Computed values

Calculations on BaSc2ZrO6 in Pmn21 with HSE06 yield a theoretical maximum bandgap in the neighbourhood of the Fermi energy of 5.671 eV and a theoretical occupied-unoccupied gap of 5.671 eV.

With PBEsol, we obtain for a neutral Ba interstitial (Baᵢ) in Ba₂LaO₆Ru in P-1 (30 atoms/cell) (remark: not the ground state) a theoretical maximum bandgap in the neighbourhood of the Fermi energy of 0.850 eV and a theoretical occupied-unoccupied gap of 0.000 eV.

As measured, undoped GeO2 (rutile, P42/mnm) has a band gap of 4.68 eV (10 K, optical absorption). With HISS, we obtain for O-site P (PO) (site 2 of 3) in germanium dioxide in Ama2, no. 40 (1-in-24 replacement) a theoretical maximum bandgap in the neighbourhood of the Fermi energy of 3.556 eV, a theoretical occupied-unoccupied gap of 3.556 eV, a net spin magnetisation per cell of 1 μB and a highest spin moment of any atom of 0.498 μB.

With HSE06, we obtain for a neutral Hg-on-S antisite in Cd2HgSTe2 in I-4m2 (30-atom cell) a theoretical maximum bandgap in the neighbourhood of the Fermi energy of 0.637 eV, a theoretical occupied-unoccupied gap of 0.196 eV, a net spin magnetisation per cell of 2 μB and a highest spin moment of any atom of 0.177 μB.

Calculations on neutral Li in an interstitial position ($\mathrm{Li_{i}}$) in Mg$_{2}$Cd$_{3}$Se$_{2}$Te$_{3}$ in Cm, no. 8 (30-atom supercell) with HSE06 yield a theoretical maximum bandgap in the neighbourhood of the Fermi energy of 1.800 eV and a theoretical occupied-unoccupied gap of 0.000 eV.

Calculations on ordered MoSe$_{1.25}$Te$_{0.75}$ in Pm, no. 6 with HSE06+D3(BJ) yield a theoretical maximum bandgap in the neighbourhood of the Fermi energy of 1.184 eV and a theoretical occupied-unoccupied gap of 1.184 eV.

With HSE06, we obtain for a neutral O vacancy (site 2 of 6) in La3LuO6 in Pm (30-atom cell) a theoretical maximum bandgap in the neighbourhood of the Fermi energy of 3.615 eV and a theoretical occupied-unoccupied gap of 1.006 eV.

With HSE06, we obtain for ordered Mg$_{0.4}$Zn$_{0.6}$Te in I$\bar{4}$m2, no. 119 a theoretical maximum bandgap in the neighbourhood of the Fermi energy of 2.430 eV and a theoretical occupied-unoccupied gap of 2.430 eV.

Calculations on Ca-site Mg (MgCa) in SrCa$_{2}$As$_{2}$ in P$\bar{3}$m1, no. 164 (1-in-12 replacement) with HSE06 yield a theoretical maximum bandgap in the neighbourhood of the Fermi energy of 2.160 eV and a theoretical occupied-unoccupied gap of 2.160 eV.

Calculations on Mg-site In (InMg) (site 3 of 3) in Mg$_{3}$Cd$_{2}$Zn$_{3}$S$_{8}$ in Pm, no. 6 (1-in-6 replacement) with r2SCAN0 (remark: doubtful) yield a theoretical maximum bandgap in the neighbourhood of the Fermi energy of 2.307 eV, a net spin magnetisation per cell of 0.500 μB and a highest spin moment of any atom of 0.134 μB.

With HSE06, we obtain for a neutral vacancy on the O sublattice (VO) (next to 6 La) in La$_{3}$Y$_{2}$LuO$_{9}$ in P3m1, no. 156 (45-atom supercell) a theoretical maximum bandgap in the neighbourhood of the Fermi energy of 3.392 eV and a theoretical occupied-unoccupied gap of 1.712 eV.

As measured, undoped Sn2TiO4 (P42/mbc) has a band gap of 1.5 eV (powder, surface photovoltage spectroscopy). With HSEsol, we obtain for Sn-site Se (SeSn) in Sn$_{2}$TiO$_{4}$ in P4$_{2}$/mbc, no. 135 (1-in-8 replacement) a theoretical maximum bandgap in the neighbourhood of the Fermi energy of 1.668 eV and a theoretical occupied-unoccupied gap of 1.668 eV.

With evGW0@r2SCAN, we obtain for a neutral vacancy on the O sublattice (VO) (next to 1 Mg, 2 Si and 1 Zn) in MgZn$_{3}$Si$_{2}$O$_{8}$ in Imm2, no. 44 (28-atom supercell) a theoretical maximum bandgap in the neighbourhood of the Fermi energy of 3.837 eV and a theoretical occupied-unoccupied gap of 3.837 eV.

Calculations on a neutral vacancy on the K sublattice (VK) in K$_{2}$SrZn$_{2}$S$_{4}$ in C2/m, no. 12 (27-atom supercell) with DD-RSH-CAM (remark: doubtful: the run may have ended in a false, metastable or unconverged electronic or spin state) yield a theoretical maximum bandgap in the neighbourhood of the Fermi energy of 3.776 eV, a net spin magnetisation per cell of 0.000 μB and a highest spin moment of any atom of 0.000 μB.

With HSE06, we obtain for orthorhombic lanthanum tantalate a theoretical maximum bandgap in the neighbourhood of the Fermi energy of 5.054 eV and a theoretical occupied-unoccupied gap of 5.054 eV.

With HSE06, we obtain for Sr$_{2}$LaNbN$_{4}$ in Pmn2$_{1}$, no. 31 a theoretical maximum bandgap in the neighbourhood of the Fermi energy of 2.730 eV and a theoretical occupied-unoccupied gap of 2.730 eV.